AlN (Fm-3m) was studied in PET-OMAD-S (machine-learned potential) (remark: without LO-TO splitting), where its highest phonon wavenumber at q = 0 (without LO–TO splitting) equals 452 1/cm. Measurements on AlN (F-43m) find a highest zone-centre phonon of 646 cm⁻¹ (film, infrared spectroscopic ellipsometry).

Within LDA, ordered Hf0.5Ti0.5Se2 (Cmmm) is found to have a heat of formation of -1.11 eV atom⁻¹.

Within GLLB-SC, MoSSe3W (P3m1) (under uniaxial strain of +3% in the [0001] direction, other dimensions fixed) (remark: doubtful) is found to have a mh* (harmonic average over directions) of 0.651 mₑ.

Within rev-vdW-DF2, AlPN2 (Pmma) is found to have a density of 3.017 g cm⁻³, an average nearest-neighbor distance of 1.747 Å, a lattice parameter along the a axis of 5.723 Å, a length of lattice vector b of 3.330 Å, a length of lattice vector c of 4.965 Å and an average P-site bond length (3 nearest neighbors) of 1.742 Å.